Ni2BaGeSi in I4mm; MACE-MPA-0 (machine-learned potential); volume: 20.4 Å³ per atom
WNbTa2Se8 in P2/m; GGA-PBE; volume: 21.9 Å³ per atom
K3SbS3 (potassium thioantimonite) in R3c; GGA-PBEsol; volume: 29.1 Å³ per atom
tetradymite-type Bi2SeTe2; r²SCAN+D3(BJ); volume: 32.9 Å³ per atom
PdNa2C2 in P-3m1; PET-OMat-S (machine-learned potential); volume: 18.5 Å³ per atom
Sn2STe in R-3m; RPBE; volume: 30.0 Å³ per atom
Pd6FeMn in P4/mmm; optB86b-vdW; volume: 14.5 Å³ per atom
HfCoNiSi2 in F222, I-4m2 order; GGA-PBE; volume: 13.5 Å³ per atom
CdO in F-43m, -1.5% biaxial strain in the (001) plane; PET-OMat-S (machine-learned potential); volume: 17.0 Å³ per atom [expt.: unstrained CdO (Fm-3m): volume = 12.95 Å³/atom (diffraction)]
Mo (molybdenum) in Im-3m; GGA-PBE; volume: 15.8 Å³ per atom [expt.: volume = 15.58 Å³/atom (diffraction)]
CrMo2W3N6 in C2/m, +1.2% biaxial strain parallel to (001); GGA-PBE; volume: 10.1 Å³ per atom
SiC (silicon carbide) in P63/mmc; PET-OMat-S (machine-learned potential); volume: 8.5 Å³ per atom [expt.: SiC (R3m): volume = 10.33 Å³/atom (diffraction)]
Sn2SiGeO8 in Immm; PET-MAD-S 1.6 (machine-learned potential); volume: 10.3 Å³ per atom
SnS2 in Fd-3m, +1% biaxial strain in the (001) plane; GGA-PBE; volume: 24.7 Å³ per atom
ScBP2 in P-3m1, at 7.5 GPa; GGA-PBEsol; volume: 13.9 Å³ per atom
NbPb2ScO6 in Pmm2, -1.6% axial strain in the [010] direction; MACE-MPA-0 (machine-learned potential); volume: 14.5 Å³ per atom
Bi2Sr4O in I4/mmm; DFT-LDA; volume: 29.6 Å³ per atom
In3N2As in Imm2; MACE-MPA-0 (machine-learned potential); volume: 19.5 Å³ per atom
FeLi6Cl8 in Fm-3m; MACE-MPA-0 (machine-learned potential); volume: 18.5 Å³ per atom
In2PAs in P-4m2; GGA-PBE; volume: 28.0 Å³ per atom
HfZrO4 (HZO) in R-3m; MACE-MPA-0 (machine-learned potential); volume: 11.2 Å³ per atom
ZnPb3SeTe3 in R3m; AM05; volume: 38.6 Å³ per atom
SnInSc in F-43m; PET-MAD-S 1.6 (machine-learned potential); volume: 26.3 Å³ per atom
CsRbHfF6 in P3m1; GGA-PBEsol; volume: 18.3 Å³ per atom
PdPtSi2 in Pmn21, -3% axial strain in the [010] direction; GGA-PBEsol; volume: 14.6 Å³ per atom
Al2NP in P3m1, -1% biaxial strain in the (0001) plane; PET-MAD-S 1.6 (machine-learned potential); volume: 14.7 Å³ per atom
TaAgP2 in R-3m; GGA-PBE; volume: 17.5 Å³ per atom
Ni2Ge (dinickel germanide) in P63/mmc; PET-OMat-S (machine-learned potential); volume: 11.8 Å³ per atom
dhcp gold, -0.75% axial strain in the [0001] direction; RPBE; volume: 18.8 Å³ per atom [expt.: unstrained Au (Fm-3m): volume = 16.88 Å³/atom (293 K, diffraction)]
BiScO3 in P4mm, at 12 GPa; DFT-LDA; volume: 12.4 Å³ per atom [expt.: BiScO3 (C2) at ambient pressure: volume = 13.73 Å³/atom (diffraction)]
MoSTe in P-3m1, +0.8% biaxial strain in the (0001) plane; PBE+D3(BJ); volume: 20.8 Å³ per atom
SnO2 (stannic oxide) in P3221; DFT-LDA; volume: 14.8 Å³ per atom [expt.: SnO2 (P42/mnm): volume = 11.92 Å³/atom (diffraction)]